As measured, Ge1 Mn2 Se4 (orthorhombic) has a density of 5.062 g/cm³ (X-ray density from lattice parameters). Calculations on Ge1 Mn2 Se4 (space group I-42m, #121) with r2SCAN (remark: not the ground state) yield a unit-cell parameter a of 6.011 Å, a c lattice constant of 10.43 Å, a mass per unit volume of 4.394 g cm⁻³, an average nearest-neighbour interatomic distance of 2.422 Å and a smallest interatomic separation of 2.371 Å.
When undoped SiO2 (P42/mnm) is measured, the optical gap is 8.75 eV (single crystal, 290 K, optical absorption threshold). Calculations on Na at the Si position in rutile-type SiO2 (1 in 16) with HSE06 yield a calculated largest E_g near the Fermi energy of 6.238 eV, a total magnetic moment per cell of 3 μB and a largest local spin magnetic moment μ_spin of 0.354 μB.
With PET-MAD-S 1.6 (machine-learned potential), we obtain for Al at the Zn position (site 4 of 4) in Cd2 S1 Se5 Zn4 (space group Cm, #8) (1 in 12) a substitutional energy of -0.08 eV.
With PBEsol, we obtain for Zr substituting for Nb in a sheet of NbSn3S8 (1 in 4) a substitutional energy of -1.63 eV.
Calculations on Na at the Pd position in Al1 Pd1 (space group P2_13, #198) (1 in 16) with LDA yield a DOS within ~0.4 eV of E_F of 0.250 states/eV per atom.
Calculations on the (101) facet of Co1 Ge3 Ti4 (space group I4/mcm, #140) (4.4 Å film) with HISS yield a calculated energy gap of 0.00 eV.
With PBEsol, we obtain for Fe1 I1 Na1 O6 (space group P312, #149) a formation energy from the elements of -1.01 eV/atom.
With PBE0, we obtain for Ba1 Bi2 Mg1 (space group P4/nmm, #129) a calculated energy gap of 0.72 eV.
Calculations on Mg1 Nd2 O6 Ti1 (space group P2_1/c, #14) with SevenNet-0+D3(BJ) (machine-learned potential) yield a bulk elastic modulus of 156 GPa.
Calculations on the (100) facet of Np (space group P4/nmm, #129) (4.6 Å film) with HSE06 (remark: doubtful: it includes the strain energy of another functional's geometry) yield a surface energy σ of 1.67 J/m^2.
Calculations on vanadium at the Co position (6-fold site) in Co7 Ge6 Hf4 (space group Im-3m, #229) (14.3% V) with r2SCAN (remark: doubtful: the average over energy may be far from the value at the Fermi level itself, and can even change the other way) yield a DOS within ~0.4 eV of E_F of 0.703 states/eV per atom.
Calculations on Bi at the Cu position in åkermanite-type Sr2CuSi2O7 (1 in 4) with HSE06 (remark: doubtful: it includes the strain energy of another functional's geometry) yield a substitutional energy of 1.33 eV.